Q: What does HSE06 give for the neutral Nb vacancy (V_Nb) (next to 8 Nb) in TaNb8 in I4/mmm, tetragonal (Ta-rich limit, 27-atom supercell) (remark: doubtful: it includes the strain energy of another functional's geometry)?
A: The ΔE_f is 3.1 eV.

Task: estimate the MS-B86bl result for Sr4Ga12Al15Si in Imm2, orthorhombic.
Answer: N(E) within ~0.4 eV of E_F 0.271 states/eV per atom

Task: estimate the PBEsol result for the (001) surface of MnCo2 in Cmcm (5.8 Å film) (remark: doubtful).
Answer: calculated band gap E_g 0.0 eV

Q: What does rVV10 give for Sr on the Hf site (Sr_Hf) in 1T-HfTe2 in P-3m1, trigonal (1/9 substitution)?
A: The energy of substitution is 0.0 eV.

Q: What does r2SCAN+D4 give for Lu2S3O in Cm, monoclinic?
A: The direction-averaged hole mass m_h (harmonic mean) is 0.955 mₑ and the E_mix (ref. LuO2 and LuS2, both C2/m) is 122.0 meV/atom.

Q: What does PBEsol give for Mg2Lu Laves phase (remark: without LO-TO splitting)?
A: The ω_max(Γ) is 348 cm^-1.

Task: estimate the HSE03 result for Sn2Pt2SSe7 in Cm, monoclinic.
Answer: calculated band gap E_g 0.9 eV

When bulk PbS0.5Se0.5 (alloy, Fm-3m) is measured, the band gap is 0.33 eV (300 K).
Task: estimate the HSE06 result for a Pb2SSe(110) slab in P4/nmm, tetragonal (12.3 Å slab).
Answer: calculated band gap E_g 1.9 eV

In experiments on undoped Cu3AsS4 (Pmn21), the band gap is 1.24 eV.
Q: What does optB88-vdW give for Hg substituting for Cu (site 1 of 2) in Cu3AsS4 in Pmn21 (1 in 12)?
A: The calculated widest DOS gap near the Fermi level E_F is 0.638 eV and the calculated E_LUMO − E_HOMO is 0.000 eV.

Task: estimate the r²SCAN result for a Ti2V2GaS8(110) slab in Imm2, orthorhombic (14.5 Å slab).
Answer: net spin moment 0.4 μB per atom

Q: What does r²SCAN give for a MgCo5Ga4(101) slab in P4/mmm, tetragonal (11.2 Å slab) (remark: doubtful)?
A: The E_surf is 1.8 J m⁻².

Q: What does HISS give for a neutral N interstitial (N_i) in La3PdAl3Si2 in P31m, trigonal (periodic cell with 27 atoms)?
A: The N(E) within ~0.4 eV of E_F is 0.321 states/eV per atom.

Q: What does r²SCAN give for AgCuIn2Se4 in I-42m, tetragonal?
A: The a-axis lattice constant is 5.952 angstrom and the lattice parameter c is 11.84 angstrom.

Q: What does r2SCAN+D3(BJ)-ATM give for an isolated sheet of HfPtSe2Te2 in Cm, monoclinic (N = 3 layers) (remark: doubtful)?
A: The electron affinity is 5.0 eV.

Task: estimate the N12 result for Ca2PdO4 in Fd-3m, cubic.
Answer: N(E) within ~0.4 eV of E_F 1.024 states/eV per atom and maximum zone-centre phonon frequency ω_max of the modelled cell 558.7 cm^-1

Task: estimate the PBEsol result for Ga3BAs4 in P3m1, trigonal.
Answer: N(E) within ~0.4 eV of E_F 0.043 states/eV per atom

Task: estimate the r2SCAN+SOC result for Sb on the Pb site (Sb_Pb) (next to 6 Te) in Pb7S2Te5 in P-1, triclinic (1/14 substitution) (remark: doubtful: it includes the strain energy of another functional's geometry).
Answer: energy of substitution 1.0 eV

Q: What does LDA give for the neutral In vacancy (V_In) (site 1 of 2) in In2AlP3 in P21, monoclinic (24 atoms per supercell, pure elements as reference) (remark: doubtful: it includes the strain energy of another functional's geometry)?
A: The ΔE_f is 4.4 eV.

Q: What does PET-OMat-S (machine-learned potential) give for InGa4PN3Sb in Cm?
A: The θ_D from elastic constants is 345.0 K.

Task: estimate the r2SCAN+SOC result for the (10-10) surface of Y3Pd2Sn3 in P-62m (19.6 Å film).
Answer: WF 3.6 eV

Task: estimate the HSE06 result for Li on the Zn site (Li_Zn) in HfIr2Zn in Fm-3m, cubic (1/8 substitution).
Answer: energy of substitution 0.3 eV

Q: What does HSE06 give for a ZrMnGe(100) slab in I4/mmm, tetragonal (11.3 Å slab)?
A: The net spin moment is 1.3 μB per atom.

Task: estimate the PET-OMat-S+D3(BJ) (machine-learned potential) result for the (010) surface of MgVO3 in Cmcm (15.2 Å film).
Answer: E_surf 1.0 J m⁻²

Task: estimate the DD-RSH-CAM result for Zn on the Cd site (Zn_Cd) (site 2 of 3) in ScCd3InO6 in R3m, rhombohedral (1/12 substitution).
Answer: calculated widest DOS gap near the Fermi level E_F 2.781 eV and calculated E_LUMO − E_HOMO 2.781 eV